{"formula": "TiSOCl6", "sg": "P-1", "case": "at 3 GPa", "xc": "DFT (LDA)", "calculated direct gap E_g,dir [eV]": 2.157}
{"formula": "Cd2Zn4STe2Se3", "sg": "Cm", "case": "-3% biaxial strain in the (001) plane, other dimensions held", "xc": "DFT-r2SCAN", "calculated direct gap E_g,dir [eV]": 1.451}
{"formula": "Na₂LiCu₃C₆", "sg": "R32, rhombohedral", "xc": "DFT-HSE06", "calculated direct gap E_g,dir [eV]": 2.887}
{"formula": "Sc2Te2ClBr", "sg": "Cm", "xc": "revM06", "calculated direct gap E_g,dir [eV]": 4.553}
{"formula": "MgLa₂O₄", "sg": "Cmce, orthorhombic", "xc": "HSEsol", "calculated direct gap E_g,dir [eV]": 4.776}
{"formula": "Li8SnGeO8", "sg": "Amm2", "xc": "DD-RSH-CAM", "calculated direct gap E_g,dir [eV]": 7.227}
{"formula": "Sc2GeO4", "sg": "Fd-3m", "case": "at 4 GPa", "xc": "DFT-HSE06", "calculated direct gap E_g,dir [eV]": 3.501}
{"formula": "LaYO₃", "sg": "R3̄, rhombohedral", "case": "ε_biax = -1.5% in the (112̄0) plane", "xc": "TASK", "calculated direct gap E_g,dir [eV]": 5.880}
{"formula": "C₅H₅NS₃", "sg": "P1̄, triclinic", "xc": "HISS", "calculated direct gap E_g,dir [eV]": 2.853, "direction-averaged hole mass m_h (harmonic mean) [mₑ]": 2.452}
{"formula": "2H-SnS₂", "xc": "PBEsol+D3(BJ)", "calculated direct gap E_g,dir [eV]": 1.831, "measured": "smallest direct gap = 2.88 eV (CdI2 type (C6), direct transition, optical absorption)"}
{"formula": "TiSi2O6", "sg": "C222", "case": "at 5 GPa", "xc": "r²SCAN0", "calculated direct gap E_g,dir [eV]": 7.414}
{"formula": "C₉H₈INO₂S", "sg": "P1̄, triclinic", "case": "P = 3 GPa", "xc": "HLE16", "calculated direct gap E_g,dir [eV]": 2.950}
{"formula": "Ca₂HfTiO₆", "sg": "I4/m, tetragonal", "case": "P = 1.5 GPa", "xc": "DFT-HSE06", "calculated direct gap E_g,dir [eV]": 4.644}
{"formula": "Sc₂Ti₂O₇", "sg": "Fd3̄m, cubic", "xc": "r²SCAN0", "calculated direct gap E_g,dir [eV]": 5.018}
{"formula": "CsRb₂ReO₄", "sg": "I4̄, tetragonal", "case": "uniaxial strain ∥ [110]: -2.4%", "xc": "DFT-PBEsol", "calculated direct gap E_g,dir [eV]": 1.993}
{"formula": "BaCdAsF", "sg": "P4/nmm, tetragonal", "case": "uniaxial strain ∥ [001]: +0.75%", "xc": "evGW0@PBEsol", "calculated direct gap E_g,dir [eV]": 1.668}
{"formula": "Na2PbGe2Te4", "sg": "C2/m", "xc": "DFT-HSE06", "calculated direct gap E_g,dir [eV]": 1.213}
{"formula": "C₄H₅N₃O₅", "sg": "P1̄, triclinic", "xc": "GW (G0W0 from PBE)", "calculated direct gap E_g,dir [eV]": 5.031}
{"formula": "Li₂TiCl₆", "sg": "P3̄1m, trigonal", "case": "in the unit cell of Li₂TiBr₆", "xc": "r²SCAN+rVV10", "calculated direct gap E_g,dir [eV]": 2.648}
{"formula": "C₃Br₃N₃", "sg": "C2/c, monoclinic", "xc": "DFT (LDA)", "calculated direct gap E_g,dir [eV]": 3.172}
{"formula": "Na₂La₂SbCl₅", "sg": "I4/mmm, tetragonal", "xc": "revPBE0", "calculated direct gap E_g,dir [eV]": 1.182}
{"formula": "W₃MoO₁₂", "sg": "I4mm, tetragonal", "xc": "DFT-HSE06", "calculated direct gap E_g,dir [eV]": 1.448, "median photon energy of the optical transitions [eV]": 5.810}
{"formula": "La₂SiO₅", "sg": "C2/c, monoclinic", "case": "biaxially strained by +3% in the (001) plane, cell otherwise fixed", "xc": "HSE12s", "calculated direct gap E_g,dir [eV]": 5.708}
{"formula": "Li₂Ba₇Sn₂P₁₂O₄₀", "sg": "P1̄, triclinic", "xc": "DFT-HSE06", "calculated direct gap E_g,dir [eV]": 5.486}
{"formula": "MgZnO₂", "sg": "R3̄m, rhombohedral", "xc": "GW (G0W0 from PBE)", "calculated direct gap E_g,dir [eV]": 4.935, "measured": "MgZnO2 (alloy, P63mc): band gap = 4.5 eV (film)"}
{"formula": "PbGeAs₂", "sg": "I4̄2d, tetragonal", "case": "P = 1 GPa", "xc": "DFT-HSE06", "calculated direct gap E_g,dir [eV]": 0.239}
{"formula": "SnGeO₄", "sg": "Cmmm, orthorhombic", "xc": "DFT-HSE06", "calculated direct gap E_g,dir [eV]": 2.929}
{"formula": "BiGa2AlN4", "sg": "I-4", "xc": "DD-RSH-CAM", "calculated direct gap E_g,dir [eV]": 2.010}
{"formula": "InGaAlTe₃", "sg": "Cm, monoclinic", "case": "ε_biax = +2.4% in the (001) plane", "xc": "HSE06+D3", "calculated direct gap E_g,dir [eV]": 1.830, "strain energy [meV atom⁻¹]": 4.862, "direction-averaged in-plane stress σ_ip (positive for tension) [GPa]": 0.961}
{"formula": "CdHg₃Zn₄Se₈", "sg": "P3m1, trigonal", "case": "ε_biax = -0.8% in the (101̄0) plane", "xc": "DFT-HSE06", "calculated direct gap E_g,dir [eV]": 0.703, "strain energy [meV atom⁻¹]": 0.943, "direction-averaged in-plane stress σ_ip (positive for tension) [GPa]": -0.719}
{"formula": "HgCd3Se2Te2", "sg": "R3m", "case": "-3% biaxial strain in the (10-10) plane", "xc": "r²SCAN+rVV10", "remark": "doubtful: the gap is so narrow that the bands may be crossed or inverted", "calculated direct gap E_g,dir [eV]": 0.117}
{"formula": "Zr2Hf2PtSe10", "sg": "P3m1", "case": "-0.75% uniaxial strain along [11-20]", "xc": "DFT-HSE06", "calculated direct gap E_g,dir [eV]": 1.499}